Computed values

With r2SCAN, we obtain for WPb3O5BrCl [Cmcm] (-1% (010) biaxial strain) a volume of 19.0 Å³ per atom.

Calculations on W3MoSe6Te2 [P3m1] (+0.75% biaxial strain in the (0001) plane) with PBE+D3(BJ) yield a volume of 21.1 Å³ per atom.

With PBEsol, we obtain for Zn3CdO4 [P1] (ordered P1 structure with 42% unlike-atom pairs) a volume of 12.9 Å³ per atom.

Calculations on MoWO6 [P4/mmm] (at 5 GPa) with PBE yield a volume of 13.6 Å³ per atom.

Calculations on Al2GaYO6 [R3] with MACE-MPA-0 (machine-learned potential) yield a volume of 10.3 Å³ per atom.

Calculations on ZrTe2 [P-3m1] with r2SCAN+rVV10 yield a volume of 31.0 Å³ per atom.

Calculations on zinc-blende CuCl [F-43m] (+1% uniaxial strain along [001]) with PBE+D4 yield a volume of 19.4 Å³ per atom. Experimentally, unstrained CuCl (F-43m) has a volume of 19.90 Å³/atom (diffraction).

Calculations on Nb2LiNaO6 [R3] (-1.6% (11-20) biaxial strain) with PBE yield a volume of 11.6 Å³ per atom.

Calculations on Ge3Si3N8 [R-3m] (+1% (0001) biaxial strain) with PBE yield a volume of 9.5 Å³ per atom.

With PBE, we obtain for AlN [Fm-3m] a volume of 8.5 Å³ per atom. In the lab, AlN (P63mc) shows a volume of 10.43 Å³/atom (diffraction).

Calculations on RbCsGe2Cl6 [Pm] (+0.8% [100] uniaxial strain) with PBEsol yield a volume of 31.3 Å³ per atom.

Calculations on MoSiC2 [R3m] with PBEsol yield a volume of 11.5 Å³ per atom.

Calculations on PbCa3F8 [Cmmm] (+3% (001) biaxial strain) with PBE yield a volume of 15.4 Å³ per atom.

Calculations on CdPbSi2O7 [C2] with PBEsol yield a volume of 12.6 Å³ per atom.

Calculations on Ti2CaBaO6 [P4/mmm] with PBEsol yield a volume of 12.0 Å³ per atom.

Calculations on WGeSi [Cmcm] (+0.8% [100] uniaxial strain) with SCAN yield a volume of 14.1 Å³ per atom.

Calculations on ScCuF4 [R-3m] with r2SCAN yield a volume of 11.7 Å³ per atom.

Calculations on Zn7HgSe4S4 [Pm] with PET-MAD-S 1.6 (machine-learned potential) yield a volume of 21.9 Å³ per atom.

With PBEsol, we obtain for Zr4S5Se3 [Cm] a volume of 23.6 Å³ per atom.

With PET-OMat-S (machine-learned potential), we obtain for rock-salt LaP [Fm-3m] a volume of 27.7 Å³ per atom. When it is measured, the volume is 27.18 Å³/atom (diffraction).

Calculations on HfTi3 [P6_3/mmc] with r2SCAN yield a volume of 18.6 Å³ per atom.

With SevenNet-0 (machine-learned potential), we obtain for Ti2PbSrO6 [Pmm2] (remark: doubtful: it relaxed to a cell whose proportions differ from the given one's by over 8%) a volume of 14.0 Å³ per atom.

Calculations on FeLa2O4 [Fmmm] with r2SCAN (remark: not the ground state) yield a volume of 13.8 Å³ per atom.

With PBEsol, we obtain for Ag3In3Bi2 [Pm] (+2% biaxial strain in the (001) plane) a volume of 23.7 Å³ per atom.